Simulation summary

1. orthorhombic SrBaSi(100) surface in Pnma, 4.2 Å film: LDA CBM depth below vacuum 0.89 eV
2. cubic NbCrSrBaO6 in F-43m: HSE06 (remark: not the ground state) Debye temperature from elastic constants 608.0 K
3. monoclinic Cd6Mg2S3Se5 in Cm, Sb incorporated on the Mg sublattice (site 1 of 2), 1 in 4: r²SCAN+D3(BJ)-ATM net spin magnetic moment per cell 0.904 Bohr magnetons, largest local magnetic moment (spin contribution) 0.321 Bohr magnetons
4. monoclinic Mo6C5 in C2/m: SOGGA calculated bandgap energy 0.00 eV
5. tetragonal PdNb2 in P4/nmm, vanadium incorporated on the Nb sublattice (next to 13 Nb and 1 Pd), 1 in 16: r²SCAN+SOC (remark: doubtful: it includes the strain energy of another functional's geometry) ΔE_sub 0.24 eV
6. orthorhombic silver tetrathiophosphate (Ag3PS4) in Pmn2_1: M05 calculated maximum bandgap in the neighbourhood of the Fermi energy 3.176 eV, calculated HOMO-LUMO gap 3.176 eV [lab value: optical gap 2.43 eV (at room temperature, by diffuse reflectance)]
7. tetragonal Al4PtRh3 in P4/mmm, neutral antisite Rh on the Al sublattice (next to 8 Rh), 32-atom cell, from the pure elements: r²SCAN+SOC energy of formation 3.04 eV
8. orthorhombic Pt5RhTa6(001) surface in Immm, 17.8 Å film: optB86b-vdW WF 4.67 eV
9. tetragonal NiPdCo2(100) surface in I-4m2, 7.3 Å film: EAM (force field) surface formation energy 1.85 J m⁻²
10. cubic PbF3 in Fm-3m: r²SCAN+rVV10+SOC formation energy -2.18 eV/atom
11. tetragonal Ni5Fe4(100) surface in I4/mmm, 15.0 Å film: r²SCAN WF 4.21 eV
12. rhombohedral Pb2InLiO6 in R3, Hg incorporated on the In sublattice, 1 in 4: DD-RSH-CAM (remark: doubtful: the run may have ended in a false, metastable or unconverged electronic or spin state) calculated maximum bandgap in the neighbourhood of the Fermi energy 1.274 eV, calculated HOMO-LUMO gap 0.000 eV
13. monoclinic NbTaAl2O8 in C2, neutral vacant Al site (site 1 of 2), 24-atom cell: r²SCAN net spin magnetic moment per cell 3 Bohr magnetons, largest local magnetic moment (spin contribution) 0.681 Bohr magnetons
14. tetragonal Ca2SrBa9 in P4/mmm, neutral antisite Sr on the Ba sublattice (site 2 of 4), 24-atom cell, from the pure elements: WC (remark: doubtful: it includes the strain energy of another functional's geometry) energy of formation 0.06 eV
15. CrPd4Au4 in I4/mmm, neutral B interstitial, 27-atom cell: PBEsol (remark: not the ground state; doubtful) net spin magnetic moment per cell 10.98 Bohr magnetons
16. orthorhombic copper(II) molybdate (CuMoO4) in Cmcm, (110)-oriented surface, 9.6 Å film: HISS calculated bandgap energy 3.31 eV
17. Y2Au4ZnGa3 in C222, Ni substituting for Au (site 2 of 3), 1 in 12: PET-OMat-S (machine-learned potential) (remark: doubtful: it relaxed to a cell whose proportions differ from the given one's by over 8%) ΔE_sub 0.10 eV
18. hexagonal Pd3C in P6_322: PBEsol bulk modulus K 213 GPa
19. hexagonal Zn3Rh2Y in P6/mmm: LDA density of electronic states g(E) within roughly 0.4 eV on either side of the Fermi level 0.648 states/eV per atom
20. hexagonal Nb2ZrHf3N6 in P-6m2, neutral vacant Hf site (site 1 of 2), 48-atom cell: HISS density of electronic states g(E) within roughly 0.4 eV on either side of the Fermi level 0.213 states/eV per atom
21. rhombohedral HgCaBr2(11-20) surface in R-3m, 8.3 Å film: HISS (remark: doubtful: it includes the strain energy of another functional's geometry) surface formation energy 0.17 J m⁻²
22. CdZn4S2Te3 in R3m: HSE06 length of lattice vector a 4.216 angstrom, c-axis lattice parameter 51.49 angstrom, volumetric mass density 5.160 g cm⁻³, mean NN distance 2.492 angstrom, closest atom–atom distance 2.338 angstrom
23. cubic VScF6 in Fm-3m, neutral antisite vanadium on the Sc sublattice, 32-atom cell: PBEsol density of electronic states g(E) within roughly 0.4 eV on either side of the Fermi level 0.509 states/eV per atom, spin polarization near E_F 100 %, net spin magnetic moment per cell 10 Bohr magnetons, largest local magnetic moment (spin contribution) 1.648 Bohr magnetons
24. AlTa3, (010)-oriented film, about 10 Å thick (on the ordered crystal's own axes): HSE12 WF 4.54 eV